First-principles data

According to BEEF-vdW, NaSrP [P4/nmm, #129] has a V/N of 26.1 Å^3/atom.
According to the RPA on the volume (on r²SCAN's orbitals), orthorhombic perovskite bismuth indate [Pna2_1, #33] has a volume in the random-phase approximation of 14.03 Å^3/atom. In the lab, it shows a volume of 13.99 Å³/atom (diffraction).